compound & space group & system & functional & remark & result & lab value \\
\hline
B2 VRu & Pm-3m & (110) surface, 4.2 Å film & r2SCAN+SOC & - & γ$_{surf}$ 2.4 J/m² & - \\
AlGaSSe & P3m1 & - & DFT (LDA) & - & elastic stiffness constant C$_{13}$ 13.01 GPa; elastic stiffness constant C$_{33}$ 30.14 GPa; elastic stiffness constant C$_{44}$ 8.51 GPa; polycrystalline Poisson's ratio ν (Hill average) 0.259 & - \\
F$_{11}$NaVZr$_2$ & C2/m & O substituting for F (site 4 of 5), 1 out of 22 & r2SCAN+rVV10 & - & ΔE$_{sub}$ 1.6 eV & - \\
In$_3$Rh$_2$ & P-3m1 & - & r2SCAN+SOC & - & formation energy per atom -0.5 eV per atom & - \\
Ir$_3$Zn$_2$ & R-3m & - & DFT-PBEsol & - & cell volume per atom 14 Å3/atom & - \\
Ga$_2$In$_3$N$_5$ & I-4m2 & Ge substituting for Ga, 1 out of 10 & DFT-PBEsol & - & ΔE$_{sub}$ 0.8 eV & - \\
AgCu$_2$Hf$_2$Pd & I4/mmm & - & optB86b-vdW & doubtful: it includes the strain energy of another functional's geometry & formation energy per atom -0.3 eV per atom & - \\
AuPSr & P6$_3$/mmc & (11-20) facet, 4.3 Å thin film & DFT-HSE06 & - & calculated smallest valence-to-conduction band gap at the same k-point 1.412 eV & - \\
Ge$_2$Hf$_3$Ni$_2$Si$_2$Zr & Cm & - & SevenNet-l3i5 (machine-learned potential) & - & transverse acoustic velocity v$_T$ in polycrystalline form 2.603 km s⁻¹; Θ$_D$ (elastic) 342.6 K & - \\
Ca$_2$FeO$_6$Re & P2$_1$/c & (010) facet, 8.3 Å thin film & vdW-DF2 & doubtful & work function Φ 4.5 eV & - \\
MgHgTe2 & Pmn21 & (100) surface, 9.2 Å film & HISS+SOC & - & calculated smallest valence-to-conduction band gap at the same k-point 2.256 eV & - \\
Mo$_3$Ta$_{13}$ & Amm2 & - & DFT-HSE06 & - & DOS near E$_F$ (about ±0.4 eV) 0.926 states/eV per atom & - \\
AlNiW & Cmmm & (100) facet, 8.1 Å thin film & DFT-HSE06 & - & DOS near E$_F$ (about ±0.2 eV) 0.615 states/eV per atom & - \\
Au$_2$Ho & I4/mmm & (100) facet, 3.7 Å thin film & DFT-r2SCAN & - & work function Φ 4.1 eV & - \\
BiS$_2$Sb$_3$Se$_2$Te$_2$ & Pm & - & HSE06+D3 & doubtful: the cell and its end members may not have kept one structure & ΔH$_{mix}$ relative to Sb$_2$SSeTe (P21/m) and Bi$_2$SSeTe (P21/m) 12.54 meV atom⁻¹ & - \\
LaTaO4 & Cmc21 & Rh substituting for Ta, 25% Rh & DFT-PBEsol & - & net spin magnetisation per cell 2 μB; maximum atom-resolved spin moment 0.857 μB & - \\
F$_2$Fe & C2/m & (110) facet, 12.0 Å thin film & WC & not the ground state; doubtful: it includes the strain energy of another functional's geometry & γ$_{surf}$ 0.4 J/m² & - \\
C$_4$Hf$_2$NbW & C2/m & (010) facet, 6.3 Å thin film & DFT-HSE06 & - & DOS near E$_F$ (about ±0.2 eV) 0.340 states/eV per atom & - \\
Pd6SnTe2 & P-62m & (10-10) surface, 12.9 Å film & DFT (LDA) & - & DOS near E$_F$ (about ±0.2 eV) 0.409 states/eV per atom & - \\
Fe2Pt3 & Fdd2 & - & DFT-HSE06 & - & DOS near E$_F$ (about ±0.2 eV) 0.345 states/eV per atom; electron spin polarization in an energy window around E$_F$ -28.64 %; maximum atom-resolved spin moment 3.574 μB & - \\
Cu2HgGeSe2Te2 & Fmm2 & (110) surface, 14.9 Å film & DFT-HSE06 & - & ionisation energy 4.9 eV & - \\
LaO$_6$Sc$_2$Y & Pmn2$_1$ & neutral missing La atom, pure-element reservoirs, 40-atom supercell & DFT-HSE06 & - & formation energy E$_f$ 13.3 eV & - \\
Hg4ZnSeTe4 & I-4 & Al substituting for Hg, 1 in 12 & DFT-r2SCAN & - & ΔE$_{sub}$ -0.3 eV & - \\
Au$_{12}$InPd$_3$ & P4/mmm & neutral In antisite on the Pd site (site 1 of 2), pure-element reservoirs, 32-atom supercell & SevenNet-0 (machine-learned potential) & - & formation energy E$_f$ -0.4 eV & - \\
BaCu3O4 & Cmmm & Cs substituting for Ba, 1 in 4 & DFT-HSE06 & doubtful & calculated largest energy gap near the Fermi level 2.033 eV; calculated HOMO-LUMO gap 0.000 eV; net spin magnetisation per cell 3 μB; maximum atom-resolved spin moment 0.625 μB & - \\
Y3Cu4Si2 & C2/m & - & r2SCAN+SOC & doubtful: it includes the strain energy of another functional's geometry & formation energy per atom -0.6 eV per atom & - \\
stannite CdCu$_2$Se$_4$Sn & - & W substituting for Sn, 1 out of 4 & HSE12s & - & calculated largest energy gap near the Fermi level 0.687 eV; calculated HOMO-LUMO gap 0.687 eV; net spin magnetisation per cell 2 μB; maximum atom-resolved spin moment 1.353 μB & undoped CdCu2Se4Sn (I-42m): band gap 0.96 eV \\
AsBaGePd$_2$ & I4/mmm & (100) facet, 8.8 Å thin film & r2SCAN+rVV10 & - & γ$_{surf}$ 1.2 J/m² & - \\
O$_4$SbTl & Cmmm & (100) facet, 13.7 Å thin film & DFT (LDA) & - & calculated band-gap energy 0.0 eV & - \\
C$_3$NNb$_2$Ti$_2$ & R-3m & - & DFT-HSE06 & doubtful: it includes the strain energy of another functional's geometry & formation energy per atom -1.1 eV per atom & - \\
AuCuPd$_3$ & C2/c & - & SevenNet-0 (machine-learned potential) & - & compression modulus 164 GPa & - \\
Al$_3$In$_5$P$_2$Sb$_6$ & Pm & - & DFT-r2SCAN & - & calculated band-gap energy 0.0 eV & - \\